Simulation summary

Calculations on Mn3Mg3Se4Te2 [P3m1] (under biaxial strain of +3% in the (0001) plane) with AM05+U (remark: not the ground state) yield a largest local magnetic moment (spin contribution) of 4.593 μB. Calculations on Co3N (tricobalt nitride) [P6_322] with HSE12s yield a largest local magnetic moment (spin contribution) of 2.084 μB. Calculations on RuScBa2O6 [R-3m] (constrained to the Ba2LaRuO6 lattice) with hybrid DFT (HSE06) (remark: doubtful: differences from other cells or methods may come from unequal k-meshes, smearings or other settings) yield a largest local magnetic moment (spin contribution) of 1.739 μB. Measurements on unstrained RuScBa2O6 (Fm-3m) find an ordered moment of 2.04 μB (for Ru, 3 K, neutron powder diffraction). With HSE12, we obtain for MnBa2TeO6 [Fm-3m] (remark: not the ground state) a largest local magnetic moment (spin contribution) of 4.464 μB. When it is measured, the ordered moment is 4.34 μB (for Mn, 2.1 K, neutron powder diffraction). Calculations on InVAsF6 [P3] (constrained to the VInSbF6 lattice) with TASK yield a largest local magnetic moment (spin contribution) of 2.778 μB. With vdW-DF-cx, we obtain for ilmenite-type NiMnO3 (under biaxial strain of -1% in the (0001) plane) a largest local magnetic moment (spin contribution) of 2.385 μB. Experimentally, unstrained NiMnO3 (R-3) has an ordered moment of 2.2 μB (for Mn, neutron diffraction). Calculations on MgV2Br6 [C2/m] (on the lattice of MgV2Cl6) with HISS yield a largest local magnetic moment (spin contribution) of 2.686 μB. Calculations on MoFr2OI5 [I4mm] (uniaxially strained by -4.5% along [110]) with MN15-L (remark: not the ground state) yield a largest local magnetic moment (spin contribution) of 1.043 μB. With mBJ, we obtain for Cs2MoOF5 [I4mm] (-3.6% biaxial strain in the (001) plane, other dimensions held) a largest local magnetic moment (spin contribution) of 0.934 μB. Calculations on CaReF6 [R-3] with PBEsol+SOC yield a largest local magnetic moment (spin contribution) of 2.359 μB and a highest atom-resolved orbital moment m_L in absolute value of 0.157 μB. Calculations on MnTa2O6 (manganese tantalate) [C2/m] with PBEsol+U yield a largest local magnetic moment (spin contribution) of 4.680 μB. With PBEsol+U, we obtain for NiO (nickel oxide) [R-3m] a largest local magnetic moment (spin contribution) of 1.728 μB. As measured, it has an ordered moment of 1.8 μB (NaCl type, rhombohedrally distorted, for Ni). Calculations on AlRuCl6 [R-3m] (uniaxially strained by +1% along [0001]) with rVV10 (remark: not the ground state) yield a largest local magnetic moment (spin contribution) of 0.746 μB, an E_strain of 0.595 meV atom⁻¹ and a σ_uniaxial (tensile > 0) of 0.632 GPa. With vdW-DF2, we obtain for Mn2Sr2OS2F2 [I4/mmm] a largest local magnetic moment (spin contribution) of 4.166 μB. With hybrid DFT (HSE06), we obtain for NiPSe3 [C2/m] (+1.2% biaxial strain in the (001) plane) (remark: not the ground state) a largest local magnetic moment (spin contribution) of 1.505 μB. Calculations on HgMn5S2Te4 [P3m1] (constrained to the Cd5HgS2Te4 lattice) with HISS yield a largest local magnetic moment (spin contribution) of 4.765 μB.